Computed values

Crystal	Space group	Case	Theory	Remark	Result	expt.
SmCd(1 1 0) surface	Pm-3m	5.5 Å slab	SevenNet-l3i5 (machine-learned potential)	-	surface energy γ 0.47 J/m2	-
In3P2Sb	P3m1	(11-20) surface, 6.6 Å film	HSE	-	calculated bandgap 1.15 eV	-
YInTeSe	R3m	-	GGA-PBEsol	-	volume 29.6 A^3/atom	-
TlSe-type InTlTe2	I4/mcm	(101) surface, 10.8 Å film	GGA-PBEsol	doubtful: the cells may differ in a second way, such as a distortion that only some of them made, so their differences needn't come from the stated change	valence band maximum below the vacuum level 4.58 eV	-
ordered CdS0.5Se0.5	P4/mmm	-	LDA	-	mean carrier speed at the Fermi energy 3.864 10⁵ m/s	-
ordered Sn0.5Ge0.5Se2	C2/m	2D sheet, 2-layer-thick film	MACE-MPA-0+D3(BJ) (machine-learned potential)	-	cleavage energy 0.40 J/m2	-
tetradymite-type Sb2SeTe2	R-3m	Ti substituting for Sb, 12.5% Ti	LDA	doubtful: the moment doesn't fit the electron count, so bands are partly filled on this k-mesh	calculated max. energy gap near EF 0.301 eV; calculated gap between the highest occupied and lowest unoccupied levels 0.000 eV	undoped Sb2SeTe2 (R-3m): band gap = 0.34 eV (296 K, optical transmission)
OsFeSb3As	Pm	-	GGA-PBE	-	volume 20.4 A^3/atom	-
Na3Li2ReO6	C2	-	GGA-PBEsol	-	lattice parameter a 5.392 Å; length of lattice vector b 9.460 Å; length of lattice vector c 5.531 Å	-
Hf2SnSiO8	P-1	-	PBE0	-	calculated bandgap 5.48 eV	-
Zr2P2ClBr	-	2D sheet, at an in-plane biaxial strain of -2%	GGA-PBEsol	doubtful	workfunction 3.96 eV	-
PdPb2	I4/mcm	Pt_Pd defect, 1-in-8 replacement	GGA-PBE	-	ΔE_sub 0.15 eV	-
CsCl-type NiMn(1 1 0) surface	-	12.2 Å slab	GGA-PBE	-	density of states within about 0.2 eV of the Fermi energy 0.620 states/eV per atom; spin polarization near EF -32.47 %; largest atomic spin magnetic moment 3.569 Bohr magnetons	-
ordered Ga0.25Al0.75As(11-20) surface	P-3m1	5.6 Å slab	GGA-PBEsol	-	surface energy γ 0.70 J/m2	-
NaZnAs	P4/nmm	Cu_Zn defect, 1-in-8 replacement	GGA-PBEsol	-	lattice parameter a 4.080 Å; length of lattice vector c 7.082 Å; average nearest-neighbor distance at the 4-coordinate dopant site 2.538 Å; atomic volume change ΔΩ/Ω0 -1.462 %	-
Ag2LiCl2Br(11-20) surface	P3m1	7.7 Å slab	PBE+D3	-	electron affinity 3.98 eV	-